First-principles data

cubic Al2Mo [Fm-3m], lattice parameters set to Al2Cu values
functional: DFT-PBEsol
remark: without LO-TO splitting
highest-frequency Γ mode without LO–TO splitting: 359 1/cm

MnFe2Pt4Pd5 [Pmmm]
functional: SevenNet-l3i5 (machine-learned potential)
remark: without LO-TO splitting
highest-frequency Γ mode without LO–TO splitting: 230 1/cm

rhombohedral ordered Cd0.5Hg0.5S [R3m], uniaxial [11-20] strain of +0.5%
functional: WC
remark: without LO-TO splitting
highest-frequency Γ mode without LO–TO splitting: 310 1/cm

vacancy-ordered double perovskite Rb2TiCl6
functional: DFT-PBE
remark: without LO-TO splitting
highest-frequency Γ mode without LO–TO splitting: 316 1/cm

rhombohedral LaKO2 [R-3m], at p = 10 GPa
functional: DFT-PBEsol
remark: without LO-TO splitting
highest-frequency Γ mode without LO–TO splitting: 525 1/cm

theta-TaN
functional: DFT-PBEsol
remark: without LO-TO splitting
highest-frequency Γ mode without LO–TO splitting: 554 1/cm

tetragonal SrMgOsO4 [I4mm]
functional: MACE-MPA-0 (machine-learned potential)
remark: without LO-TO splitting
highest-frequency Γ mode without LO–TO splitting: 829 1/cm

ordered Ge0.5Sn0.5Se2, two-dimensional crystal, ε_biax = +0.8% in plane
functional: PET-OMAD-S (machine-learned potential)
remark: without LO-TO splitting
highest-frequency Γ mode without LO–TO splitting: 268 1/cm

tetragonal YRu2Si2 [I4/mmm], at p = 12 GPa
functional: DFT-PBE
remark: without LO-TO splitting
highest-frequency Γ mode without LO–TO splitting: 452 1/cm

InP
functional: DFT-PBEsol
remark: without LO-TO splitting
highest-frequency Γ mode without LO–TO splitting: 296 1/cm
observed: highest zone-centre phonon 308.2 cm⁻¹ (zincblende, 4.2 K, quoted from earlier work)

trigonal Mg3P2 [P-3m1]
functional: PET-OMAD-S (machine-learned potential)
remark: without LO-TO splitting
highest-frequency Γ mode without LO–TO splitting: 337 1/cm

trigonal Sr2SbCl [P3m1], lattice parameters set to Ca2SbCl values
functional: DFT-PBEsol
remark: without LO-TO splitting
highest-frequency Γ mode without LO–TO splitting: 242 1/cm